crystal; symmetry; case; experiment; theory; result
delafossite CuRhO2; R-3m; -; a = 3.075, c = 17.165 Å (CsCl2I type); GGA-PBE; "a-axis lattice constant 3.122 Å; unit cell dimension c 17.15 Å; mass per unit volume 6.826 g/cm^3; mean nearest-neighbour (NN) spacing 1.906 Å; minimum first-shell coordination distance d_min of O 1.853 Å; largest O–ligand distance in the first coordination shell 2.065 Å"
monoclinic Al₅GaP₂Sb₄; Cm, No. 8; +3% uniaxial strain along [010]; -; GGA-PBEsol; "a-axis lattice constant 15.38 Å; b-axis length 4.304 Å; unit cell dimension c 9.944 Å; mass per unit volume 3.959 g/cm^3; mean nearest-neighbour (NN) spacing 2.525 Å; minimum first-shell coordination distance d_min of Al 2.446 Å"
CoAgSi2; Pmc21; -3% biaxial strain in the (100) plane; -; GGA-PBEsol; "a-axis lattice constant 3.503 Å; b-axis length 5.910 Å; unit cell dimension c 5.215 Å; mass per unit volume 6.859 g/cm^3; mean nearest-neighbour (NN) spacing 2.299 Å; minimum first-shell coordination distance d_min of Co 2.225 Å"
trigonal Mo₂Nb₂CN₃; P3m1, No. 156; -; -; GGA-PBEsol; "a-axis lattice constant 2.880 Å; unit cell dimension c 11.44 Å; mass per unit volume 8.727 g/cm^3; mean nearest-neighbour (NN) spacing 2.165 Å"
hexagonal zirconium aluminum carbide (Zr₃Al₃C₅); P6₃/mmc, No. 194; -1.2% biaxial strain in the (11-20) plane; unstrained Zr3Al3C5 (P63/mmc): a = 3.347, c = 27.642 Å (powder, X-ray diffraction), density 5.02 g/cm³ (ceramic); GGA-PBEsol; "a-axis lattice constant 3.310 Å; unit cell dimension c 27.14 Å; mass per unit volume 5.298 g/cm^3; mean nearest-neighbour (NN) spacing 2.119 Å; minimum first-shell coordination distance d_min of C 1.919 Å; largest C–ligand distance in the first coordination shell 2.356 Å"
orthorhombic ordered Mg₀.₅Zn₀.₅O; Pmmn, No. 59; +2.4% uniaxial strain along [001]; -; r²SCAN; "a-axis lattice constant 2.994 Å; b-axis length 4.191 Å; unit cell dimension c 12.28 Å; mass per unit volume 5.246 g/cm^3; mean nearest-neighbour (NN) spacing 2.096 Å; minimum first-shell coordination distance d_min of O 2.096 Å"
Sb2Te3; R-3m; -2% biaxial strain in the (0001) plane; "unstrained Sb2Te3 (rhombohedral layered (R-3m), hexagonal cell): a = 4.264 Å; unstrained Sb2Te3 (tetradymite, R-3m): density 6.44 g/cm³"; PBE+D3(BJ); "a-axis lattice constant 4.189 Å; unit cell dimension c 30.46 Å; mass per unit volume 6.740 g/cm^3; mean nearest-neighbour (NN) spacing 3.017 Å; minimum first-shell coordination distance d_min of Te 2.988 Å; largest Te–ligand distance in the first coordination shell 3.135 Å"
WSeTe; P3m1; -; -; rev-vdW-DF2; "a-axis lattice constant 3.418 Å; unit cell dimension c 27.37 Å; mass per unit volume 9.365 g/cm^3; mean nearest-neighbour (NN) spacing 2.625 Å; minimum first-shell coordination distance d_min of W 2.554 Å; largest W–ligand distance in the first coordination shell 2.724 Å"
tetragonal indium aluminum arsenide (In₂AlAs₃); I4̄m2, No. 119; -; -; GGA-PBE; "a-axis lattice constant 4.263 Å; unit cell dimension c 18.09 Å; mass per unit volume 4.863 g/cm^3; mean nearest-neighbour (NN) spacing 2.586 Å"
hexagonal Al₂CO; P6̄m2, No. 187; -; Al2CO (wurtzite type, P63mc): density 3.09 g/cm³ (X-ray density, x-ray diffraction); GGA-PBEsol; "a-axis lattice constant 3.454 Å; unit cell dimension c 4.066 Å; mass per unit volume 3.241 g/cm^3; mean nearest-neighbour (NN) spacing 1.994 Å; minimum first-shell coordination distance d_min of Al 1.994 Å; largest Al–ligand distance in the first coordination shell 2.033 Å"
tetragonal barium zirconium tin oxide (Ba₂ZrSnO₆); P4/mmm, No. 123; at 8 GPa; -; r²SCAN; "a-axis lattice constant 4.119 Å; unit cell dimension c 8.181 Å; mass per unit volume 6.945 g/cm^3; mean nearest-neighbour (NN) spacing 2.213 Å; ⟨d⟩ from the Ba site to its 12 NNs 2.906 Å"
monoclinic Cu₄O₂SeS; P2, No. 3; -0.75% biaxial strain in the (001) plane; -; GGA-PBEsol; "a-axis lattice constant 4.428 Å; b-axis length 4.416 Å; unit cell dimension c 5.741 Å; mass per unit volume 5.877 g/cm^3; mean nearest-neighbour (NN) spacing 2.034 Å; minimum first-shell coordination distance d_min of S 2.268 Å"
tetragonal strontium niobium tin oxide (Sr₂NbSnO₆); P4/mmm, No. 123; -; -; GGA-PBEsol; "a-axis lattice constant 4.052 Å; unit cell dimension c 8.150 Å; mass per unit volume 5.992 g/cm^3; mean nearest-neighbour (NN) spacing 2.186 Å"
monoclinic Sn₃Ge₈Si₃; Cm, No. 8; +2.25% uniaxial strain along [001]; -; GGA-PBE; "a-axis lattice constant 13.74 Å; b-axis length 4.118 Å; unit cell dimension c 12.82 Å; mass per unit volume 4.708 g/cm^3; mean nearest-neighbour (NN) spacing 2.503 Å; minimum first-shell coordination distance d_min of Sn 2.596 Å"
K2ClBr; R-3m; +0.8% biaxial strain in the (0001) plane; -; GGA-PBE; "a-axis lattice constant 4.656 Å; unit cell dimension c 22.51 Å; mass per unit volume 2.281 g/cm^3; mean nearest-neighbour (NN) spacing 3.254 Å; minimum first-shell coordination distance d_min of Br 3.329 Å; largest Br–ligand distance in the first coordination shell 3.329 Å"
monoclinic ordered Hf₀.₅Ti₀.₅Si; P2₁/m, No. 11; +2.4% biaxial strain in the (001) plane; -; r²SCAN; "a-axis lattice constant 5.242 Å; b-axis length 3.786 Å; unit cell dimension c 6.593 Å; mass per unit volume 7.172 g/cm^3; mean nearest-neighbour (NN) spacing 2.562 Å; minimum first-shell coordination distance d_min of Hf 2.685 Å"
monoclinic ZrGeSi₂O₈; C2/m, No. 12; at 4 GPa; -; r²SCAN; "a-axis lattice constant 8.719 Å; b-axis length 5.788 Å; unit cell dimension c 4.402 Å; mass per unit volume 5.205 g/cm^3; mean nearest-neighbour (NN) spacing 1.815 Å; minimum first-shell coordination distance d_min of O 1.748 Å"
orthorhombic intermetallic TiW₂; Cmmm, No. 65; +0.75% biaxial strain in the (001) plane; -; GGA-PBE; "a-axis lattice constant 3.197 Å; b-axis length 13.57 Å; unit cell dimension c 4.484 Å; mass per unit volume 14.19 g/cm^3; mean nearest-neighbour (NN) spacing 2.723 Å; minimum first-shell coordination distance d_min of Ti 2.723 Å"
tetradymite-type Sb₂SeTe₂; -; -; a = 4.188, c = 29.937 Å (tetradymite type); rev-vdW-DF2; "a-axis lattice constant 4.229 Å; unit cell dimension c 29.85 Å; mass per unit volume 6.225 g/cm^3; mean nearest-neighbour (NN) spacing 3.011 Å"
orthorhombic PdS₂; -; -; a = 5.46, b = 5.541, c = 7.531 Å (powder, on the paper's own axes), density 4.75 g/cm³; rVV10; "a-axis lattice constant 5.591 Å; b-axis length 5.665 Å; unit cell dimension c 7.509 Å; mass per unit volume 4.763 g/cm^3; mean nearest-neighbour (NN) spacing 2.202 Å"
monoclinic ordered MoS₁.₇₅Se₀.₂₅; Pm, No. 6; -1.5% biaxial strain in the (001) plane; -; PBE+D3(BJ); "a-axis lattice constant 5.397 Å; b-axis length 3.118 Å; unit cell dimension c 12.24 Å; mass per unit volume 5.542 g/cm^3; mean nearest-neighbour (NN) spacing 2.399 Å; minimum first-shell coordination distance d_min of Se 2.512 Å"
Cd3CTe; Pmmm; -; -; GGA-PBE; "a-axis lattice constant 3.844 Å; unit cell dimension c 7.080 Å; mass per unit volume 6.675 g/cm^3; mean nearest-neighbour (NN) spacing 2.451 Å; minimum first-shell coordination distance d_min of C 2.179 Å; largest C–ligand distance in the first coordination shell 2.179 Å"
orthorhombic hafnium oxide (HfO₂); Pbca, No. 61; -; "a = 5.06, b = 10.017, c = 5.228 Å (diffraction, on the paper's own axes); HfO2 (phase not stated): density 10.2 g/cm³"; GGA-PBE; "a-axis lattice constant 5.173 Å; b-axis length 5.316 Å; unit cell dimension c 10.18 Å; mass per unit volume 9.985 g/cm^3; mean nearest-neighbour (NN) spacing 2.103 Å; smallest separation between any hafnium atom and another atom 2.060 Å"
rhombohedral Cd₅LiO₃F₅; R3m, No. 160; -; -; GGA-PBEsol; "a-axis lattice constant 6.697 Å; unit cell dimension c 16.11 Å; mass per unit volume 5.669 g/cm^3; mean nearest-neighbour (NN) spacing 2.146 Å; minimum first-shell coordination distance d_min of O 2.130 Å; largest O–ligand distance in the first coordination shell 2.239 Å"